Calculated properties

formula; symmetry; system; functional; remark; result; experiment
W4AlGeC2; P-6m2; -; PET-OMat-S (machine-learned potential); -; lowest q = 0 optical phonon frequency ν_opt (minus sign if imaginary) 46.51 cm-1; -
tetragonal BaScSnF; P4/nmm; -; SevenNet-0 (machine-learned potential); doubtful: it relaxed to a cell whose proportions differ from the given one's by over 8%; "VRH shear modulus G 17.02 GPa; polycrystalline Young's modulus (Hill) 46.22 GPa; elastic stiffness c11 69.21 GPa; elastic stiffness c12 49.66 GPa; elastic stiffness c13 45.81 GPa; elastic stiffness c33 67.13 GPa"; -
hexagonal LaNi; P6₃/mmc; -; HSE; -; "DOS near E_F (about ±0.2 eV) 0.665 states/eV per atom; average band velocity magnitude at E_F 4.808 10⁵ m/s"; -
CePtSi; I41md; -; GGA-PBEsol; -; DOS near E_F (about ±0.2 eV) 1.681 states/eV per atom; -
triclinic C₄H₈N₃O₄P; P1; -; r²SCAN+D3(BJ); -; cell volume per atom 9.3 Å^3/atom; volume 9.61 Å³/atom (293 K, diffraction)
cubic RbPbRhF₆; F-43m; at 6 GPa; LDA; -; calculated E_gap 1.90 eV; -
orthorhombic Sr₂Os₄GeP₃; Amm2; -; LDA; doubtful: it includes the strain energy of another functional's geometry; ΔE_f -0.57 eV/atom; -
tetragonal UFeAs₂; P4/nmm; +2% uniaxial strain along [100]; GGA-PBEsol; -; "c lattice constant 8.555 Å; volumetric mass density 11.03 g cm⁻³; avg. NN distance r_NN 2.598 Å; d_min(As–first shell) 2.383 Å; longest As–neighbour distance in the first coordination sphere 2.975 Å; mean ε_trans -0.662 %"; -